Simulation summary

V2Cu2C (No. 166); HSE06 (remark: without LO-TO splitting); highest zone-center phonon: 733 cm⁻¹
L12 Pd3Sn (No. 221), (110) in-plane biaxial strain of +2%; r2SCAN; calculated band gap: 0.00 eV
B3AlP3As (No. 38), 3 GPa; GFN1-xTB (tight binding); volume: 14.3 Å³ per atom
MoNi3 (No. 47), in the MoPt3 lattice; HSE06 (remark: without LO-TO splitting); highest zone-center phonon: 163 cm⁻¹
chalcopyrite ZnSnN2, 5 GPa; HSE06; lowest optical phonon at the zone centre (negative if imaginary): 146.5 cm⁻¹
ScGe2SbSe5 (No. 8); HSE06; volume: 25.9 Å³ per atom
MnCo3Ga4 (P4/mmm), +2% uniaxial strain along [001]; HISS; density of states within about 0.2 eV of the Fermi level: 0.180 states/eV per atom; spin polarisation near the Fermi level: 1.51 %; largest spin moment on one atom: 4.380 μB; energy relative to the unstrained cell: 5.799 meV/atom; uniaxial stress, positive in tension: 0.459 GPa
CdPd5As (No. 123); HSE06; density of states within about 0.2 eV of the Fermi level: 0.244 states/eV per atom
MgY2SiN4 (No. 121); LDA; hole mass (harmonic mean over directions): 1.499 m_e
perovskite KMgF3; PBEsol; volume: 12.7 Å³ per atom; vs experiment: volume 12.67 Å³/atom (diffraction)
MnCo (No. 51), 8 GPa; SOGGA; density of states within about 0.2 eV of the Fermi level: 0.935 states/eV per atom; mean Fermi velocity: 2.878 10⁵ m/s
InGa3Sb4 (No. 38); r2SCAN; formation energy: -0.22 eV per atom
Pd7Ir (Fm-3m); MACE-MPA-0 (machine-learned potential); formation energy: 0.07 eV per atom
CuAuF4 (No. 12); vdW-DF2; magnetic moment: 0.02 μB per atom
AuNiO2 (No. 194), in the AuRhO2 lattice; HSE06; density of states within about 0.2 eV of the Fermi level: 0.312 states/eV per atom; spin polarisation near the Fermi level: 87.57 %; largest spin moment on one atom: 1.517 μB
Mg2Pb2SnS5 (R3m), -1.2% uniaxial strain along [0001]; r2SCAN; energy relative to the unstrained cell: 0.811 meV/atom; uniaxial stress, positive in tension: -0.953 GPa
2H-WSe2 (P63/mmc), +3.6% shear strain between [11-20] and [0001]; PBEsol on HSE06 bands with spin–orbit coupling (remark: doubtful); electron mobility at 300 K (mean over directions): 205.1 cm²/(V s); vs experiment: unstrained WSe2 (P63/mmc): electron mobility 100 cm²/(V s)
CaIn2PbCl6 (No. 146); PBEsol; electron effective mass: 1.54 electron masses
MgHgZnCdTe4 (No. 8), (010) in-plane biaxial strain of -2%; PBEsol; lowest optical phonon at the zone centre (negative if imaginary): 22.60 cm⁻¹
Ta3NbRh4In2 (No. 38); PET-OMAD-S (machine-learned potential); lowest optical phonon at the zone centre (negative if imaginary): 93.21 cm⁻¹
Sc2SnAs (No. 166); HSE06; density of states within about 0.2 eV of the Fermi level: 0.286 states/eV per atom; mean Fermi velocity: 6.405 10⁵ m/s
CdAlB4 (Immm), on the lattice of MgAlB4; r2SCAN; calculated band gap: 0.00 eV
LuScIn4S8 (No. 12), (010) in-plane biaxial strain of -2%; HSE06; density of states within about 0.4 eV of the Fermi level: 0.338 states/eV per atom; energy relative to the unstrained cell: 4.334 meV/atom; mean in-plane stress, positive in tension: -1.425 GPa
HfRhPt (No. 194); PET-MAD-S 1.6 (machine-learned potential); shear modulus (Hill average): 56.49 GPa; Young's modulus (Hill average): 154.8 GPa; elastic constant C11: 303.4 GPa; elastic constant C12: 167.3 GPa; elastic constant C13: 124.7 GPa; elastic constant C33: 345.7 GPa
HfZr3Ta2Nb2Ge4 (No. 5); HSE06; formation energy: -0.78 eV per atom
Al2BAs3 (No. 156); PET-OMat-S (machine-learned potential); volume: 20.4 Å³ per atom
AlSiCN (No. 156), biaxially strained by +3% in the (11-20) plane, cell otherwise fixed; HSE06; calculated smallest direct gap: 4.659 eV
Hf2N2O (No. 139); PBEsol (remark: without LO-TO splitting); highest zone-center phonon: 811 cm⁻¹
Hf5ScRu4Ga2 (No. 139); PBEsol; formation energy: -0.62 eV per atom
Ca3Te2Se (No. 71); r2SCAN (remark: doubtful); electron effective mass: 0.38 electron masses
RuPtCuAl3 (No. 38); BLYP; volume: 15.0 Å³ per atom
YCoF6 (No. 148); r2SCAN (remark: doubtful: two programs disagree under PBEsol); volume: 14.8 Å³ per atom